Computed values

When tetragonal Hf₂ZrNb₂N₅ (I4mm) (-0.8% equibiaxial strain in (100)) is calculated with DFT-PBE, the volume is 11 Å³/atom.

We ran DFT-PBEsol on Ca2CuO3 (Immm) and found that its volume is 12 Å³/atom. As measured, it has a volume of 12.56 Å³/atom (diffraction).

We ran PET-OMat-S (machine-learned potential) on Ni3Ag3Bi2 (Pm) and found that its volume is 18 Å³/atom.

We ran DFT-PBEsol on rhombohedral TaNb₆N₇ (R-3) and found that its volume is 11 Å³/atom.